DFT results

rock-salt BaSe [Fm-3m], +1% biaxial strain in the (001) plane by SevenNet-0+D3(BJ) (machine-learned potential) -> V/N 36.2 Å3/atom; vs expt.: unstrained BaSe (Fm-3m): volume 35.94 Å³/atom (diffraction)
MgBeSe2 [P3m1] by DFT-LDA -> V/N 20.7 Å3/atom
cubic zinc selenide, -0.8% [001] uniaxial strain by GGA-PBEsol -> V/N 22.3 Å3/atom; vs expt.: unstrained ZnSe (F-43m): volume 22.76 Å³/atom (diffraction)
perovskite potassium magnesium fluoride [No. 221] by GGA-PBEsol -> V/N 12.7 Å3/atom; vs expt.: volume 12.67 Å³/atom (diffraction)
C$_2$NbTa [No. 187] by r²SCAN -> V/N 11.6 Å3/atom
wurtzite indium nitride, +1.2% isotropic strain within the (0001) plane by GGA-PBEsol -> V/N 15.6 Å3/atom; vs expt.: unstrained InN (P63mc): volume 15.39 Å³/atom (diffraction)
zinc-blende CdS [F-43m], +1.2% biaxial strain in the (001) plane by PET-OMAD-S (machine-learned potential) -> V/N 24.9 Å3/atom; vs expt.: unstrained CdS (F-43m): volume 24.81 Å³/atom (diffraction)
Al$_2$Ru$_3$Ti [No. 164] by GGA-PBEsol -> V/N 13.5 Å3/atom